Calculations on the (010) surface of Sr2AgGe2 [C2/m] (9.3 Å film) with hybrid DFT (HSE06) yield a work function of 2.9 eV.

Calculations on a neutral Co vacancy (next to 6 Te) in Co₃Te₄ [No. 166] (28-atom cell) with PBEsol+DMFT yield a maximum long-time d-shell magnetic moment in the paramagnetic phase of 0.470 μB and a highest instantaneous on-site magnetic moment of the d electrons of 1.484 μB.

With DFT (r2SCAN), we obtain for neutral Mg on the Bi site in Mg₂BiN [No. 166] (28-atom cell) an average outward displacement of the defect's nearest neighbors of -0.037 angstrom and a displacement d_max of the most displaced host atom of 0.100 angstrom.

With DFT (r2SCAN), we obtain for a (100) slab of Ag₂Al [No. 15] (7.1 Å film) a mean nearest-neighbour distance of 2.661 angstrom, a distance between the top and bottom atomic planes of the slab of 5.501 angstrom and a shortest interatomic distance of 2.649 angstrom.

With OFR2, we obtain for Ta2Ni3 [P4/nmm] a theoretical energy gap of 0.0 eV.

Calculations on a neutral Rh interstitial in LiRhSe₂ [No. 164] (36-atom cell) with DFT (r2SCAN) yield a reflectance R at λ = 589 nm of 45.20 %, a refractive index at 589 nm of 3.532, an optical constant k at λ = 589 nm of 2.289 and a refractive index at 193 nm of 2.041.

With DFT (LDA), we obtain for the (100) surface of PuCu2Si2 [I4/mmm] (7.9 Å film) (remark: not the ground state) an electronic density of states near the Fermi level (within about 0.2 eV) of 1.943 states/eV per atom, a spin polarization P close to the Fermi level of 83.24 % and a largest single-site spin moment (m_max) of 5.079 μB.

Calculations on a neutral Te vacancy (site 3 of 4) in Zn₂SeTe [No. 156] (48-atom cell) with DFT (r2SCAN) yield an average outward displacement of the defect's nearest neighbors of -0.548 angstrom and a displacement d_max of the most displaced host atom of 0.727 angstrom.

With hybrid DFT (HSE06), we obtain for a (010) slab of La₂Ni₂Ga [No. 15] (8.2 Å film) a work function of 3.0 eV.

With DFT (r2SCAN), we obtain for CsCuZrSe₃ [No. 63] a lattice parameter a of 3.930 angstrom, a b of 16.11 angstrom and a unit-cell edge length c of 10.26 angstrom. As measured, it has a = 3.903 Å (153 K, on the paper's own axes).

With r2SCAN+D3(BJ), we obtain for a (001) slab of LaPdGe₂ [No. 63] (4.4 Å film) an electronic density of states near the Fermi level (within about 0.2 eV) of 0.790 states/eV per atom.

With BEEF-vdW, we obtain for PtCuGa₄ [No. 123] (remark: doubtful: it includes the strain energy of another functional's geometry) a formation energy of -0.3 eV/atom.

With hybrid DFT (HSE06), we obtain for the (010) surface of Mg2Cd2ZnS5 [Cm] (8.0 Å film) a theoretical energy gap of 3.5 eV.

With OFR2, we obtain for Zr₆Ga₂Al [No. 189] a theoretical energy gap of 0.0 eV.

With DFT (r2SCAN), we obtain for Ti substituting for Al (site 2 of 2) in D022 VAl3 [I4/mmm] (1 in 27) an electronic density of states near the Fermi level (within about 0.4 eV) of 0.289 states/eV per atom.

Calculations on a neutral H interstitial in BaOsBiO6 [P312] (27-atom cell) with hybrid DFT (HSE06) yield an electronic density of states near the Fermi level (within about 0.4 eV) of 0.106 states/eV per atom, a spin polarization P close to the Fermi level of 72.67 %, a total magnetic moment per cell of 2 μB and a largest single-site spin moment (m_max) of 0.426 μB.

Calculations on a (101) slab of Ir₅InGa₄ [No. 123] (11.8 Å film) with BEEF-vdW (remark: doubtful) yield an electronic density of states near the Fermi level (within about 0.2 eV) of 0.428 states/eV per atom.

With hybrid DFT (HSE06), we obtain for TiZrCoSi₂ [No. 22] a magnetic moment of 0.4 μB per atom.

Calculations on a neutral Ru vacancy in Ba₃Ru₂BiO₉ [No. 164] (30-atom cell) with DFT (r2SCAN) yield an average outward displacement of the defect's nearest neighbors of 0.247 angstrom and a displacement d_max of the most displaced host atom of 0.325 angstrom.

With PBEsol+DMFT, we obtain for TiNb2V [F-43m] a maximum long-time d-shell magnetic moment in the paramagnetic phase of 0.929 μB, a highest instantaneous on-site magnetic moment of the d electrons of 2.118 μB and a quasiparticle mass enhancement factor m*/m_b of 1.444.

With PBEsol+D3(BJ), we obtain for a neutral Se vacancy (site 2 of 2) in Se₂S [No. 4] (48-atom cell, S-rich) (remark: doubtful: it includes the strain energy of another functional's geometry) a defect formation energy of 1.6 eV.

With DFT (r2SCAN), we obtain for a (100) slab of CaHfV₂O₈ [No. 119] (10.5 Å film) an EA of 4.9 eV.

With vdW-DF3-opt2, we obtain for a (100) slab of BaAu₂ZnIn [No. 119] (9.0 Å film) (remark: doubtful: it includes the strain energy of another functional's geometry) a surface energy of 0.8 J m-2.

Calculations on a Cu substitutional on Pt in MnP-type platinum silicide (12.5% Cu) with BEEF-vdW yield an electronic density of states near the Fermi level (within about 0.4 eV) of 0.276 states/eV per atom.